Simulation summary

Formula  Space group  System  Method  Theoretical Eg^dir [eV]  experiment
Cs2OsO2F4  C2/m  (010) slab, 9.5 Å film  r²SCAN  0.947  -
In2Ga3AsSb4  Imm2  (100) slab, 8.7 Å film  HSE06  1.151  -
RhNbO4 (rhodium niobium oxide)  P2/c  -  HSE06  2.203  -
ScBi3O6 (scandium bismuth oxide)  P21/c  (010) slab, 9.2 Å film  HSE06  3.320  -
Mg2HfO4  C2/m  (100) surface, 10.6 Å film  rev-vdW-DF2  4.099  -
CsPbTlBr6 (cesium lead thallium bromide)  P312  (11-20) slab, 7.5 Å film  HSEsol+SOC  2.830  -
Ga2AlAs3 (gallium aluminum arsenide)  Cc  (010) slab, 10.4 Å film  HSE06  1.962  -
BaS3 (barium sulfide)  Aea2  (100) slab, 6.8 Å film  HSE06  2.289  BaS3 (P-421m): optical gap = 2.6 eV (give or take 0.1, at room temperature, from a Tauc plot of transmittance, on a polycrystalline film)